Calculated properties

r²SCAN+D3(BJ) gives SBr in Aea2 (P = 6 GPa) a computed band gap of 1.56 eV.
GGA-PBEsol predicts that Au2CrO2 in P-3m1 (under biaxial strain of -0.5% in the (0001) plane) (remark: without LO-TO splitting) has a top optical phonon of 549 cm⁻¹.
LDA gives In4N2PAs in I-4 (under biaxial strain of +3% in the (001) plane) a computed band gap of 0.00 eV.
rVV10 predicts that CdI2-type SiS2 (ε_[11-20] = +1%, uniaxial) has an energy relative to the unstrained cell of 0.981 meV/atom and a uniaxial stress, positive in tension of 1.664 GPa.
LDA predicts that ScGe2 in Cmcm (+1.2% uniaxial strain along [001]) (remark: without LO-TO splitting) has a top optical phonon of 281 cm⁻¹.
r²SCAN gives InBAl6N8 in P3m1 a density of 3.960 g/cm³, a mean distance to the nearest neighbour of 1.840 Å, a lattice constant a of 3.101 Å, a lattice constant c of 20.12 Å and a mean distance from the B site to its 4 nearest neighbours of 1.769 Å.
GGA-PBEsol gives YWN3 in R3c (ε_[11-20] = -3%, uniaxial) (remark: doubtful: two programs disagree under PBEsol) a static permittivity of 83.3.
r²SCAN gives Ti3TaIn2 in P-3m1 a volume of 18.3 Å³ per atom.
PET-OMat-S (machine-learned potential) gives Sc2AsSe in P63/mmc a lowest optical phonon at the zone centre (negative if imaginary) of 81.31 cm⁻¹.
HSEsol gives Sc2ZnAl in P4/mmm (under biaxial strain of +2% in the (110) plane) a volume of 19.1 Å³ per atom.
GAM predicts that Ba2SrMg2P4 in C2/m has a mean electron mass of 0.42 electron masses.
HSE12 gives Ba2PbO4 in Pbam a computed band gap of 3.12 eV. In the lab, Ba2PbO4 (tetragonal, I4/mmm) shows a band gap of 1.7 eV (powder).